Simulation summary

Crystal  Space group  Case  experimental value  Method  Remark  Calculated band gap [eV]
Sr3Bi2Se4Te2  R-3m  -  -  r²SCAN+D4  -  1.04
YNi2Si2  I4/mmm  -2% biaxial strain in the (110) plane  -  HSE  -  0.00
Na2TaBiO6  R3  at 4 GPa  -  HSEsol  -  2.96
MgCaScIn  F-43m  -  -  HSE  -  0.00
Eu2PdCuP2  P-6m2  -  -  r²SCAN  -  0.00
chalcopyrite BeSiN2  I-42d  biaxially strained by -1.5% in the (100) plane  -  TASK  -  4.70
Al6P5As  C222  ε_[010] = +1.6%, uniaxial  -  DD-r²SCANH  -  2.33
ordered HfTaSi0.25Ge0.75  Amm2  -  -  rMS-RPBEl  -  0.00
As2S2Te  R3m  -  -  DFT-LDA  -  0.66
In2AlP2As  I-4m2  -  -  HSE  -  1.73
BS  R3m  -  BS (rhombohedral layered r-BS, R-3m): band gap 3.1 eV (powder, 300 K, UV-visible absorption spectroscopy)  DFT-LDA  -  1.76
Na3BrF2  P-3m1  -  -  DFT-LDA  -  2.23
FeCo2PdN  P4/mmm  shear strain of +1.12% between the [110] and [001] directions  -  SCAN  -  0.00
TaNbRu4Pt2  I4/mmm  -  -  mBEEF  -  0.00
FeSi2  P42/mnm  lattice fixed to that of FeGe2  unstrained FeSi2 (beta (orthorhombic), Cmce): band gap 0.81 eV (single crystal, 4 K, optical transmission)  HSE  -  1.01
TiMoSi2C4  P3m1  P = 12 GPa  -  GGA-PBEsol  -  0.00
ZnZrO3  R-3  lattice fixed to that of ZnTiO3  -  PBEsol+U  -  4.08
ordered Sn0.5Ge0.5S0.75Se0.25  Cm  (001) plane strained biaxially by +2%, remaining dimensions unchanged  -  HSE  -  0.41
LaCuAl3  I4mm  -  -  r²SCAN  -  0.00
PtS  P42/m  +1.5% biaxial strain in the (001) plane, other dimensions held  unstrained PtS (P42/mmc): band gap 0.64 eV (thermal gap)  rev-vdW-DF2  -  0.15
SrCaZnAs2  Cmc21  -  -  rev-vdW-DF2  -  0.66
ScCu2Ga3  P6/mmm  -  -  HSE  -  0.00
SrAg2PbCl6  R-3  -  -  HSE  -  4.63
Cu2ZrTe3  C2/m  at 4 GPa  -  HSE  doubtful  0.25
MgNb2Ni3  P4/mmm  biaxially strained by -0.8% in the (001) plane  -  HSE  -  0.00
10H-ZnS  -  biaxially strained by +1.5% in the (11-20) plane  unstrained ZnS (phase not stated): band gap 3.6 eV (bulk)  HSE  -  3.21
Rb2Mg2PAs  P4mm  -  -  r²SCAN  -  1.83
Cu5Sn  F-43m  -  Cu5Sn (phase not stated): band gap 0 eV (metallic, no gap)  HSE  -  0.00
In2GaAs2Sb  P3m1  -  -  r²SCAN  -  0.00
K2InLiTeSe  I212121  lattice fixed to that of K2NaLiTeSe  -  r²SCAN+D4  -  0.00
GaAlN2  R3m  +0.5% uniaxial strain along [11-20]  -  HSE  -  3.98
TiAlCo2  P4/mmm  -  -  DFT-LDA  -  0.00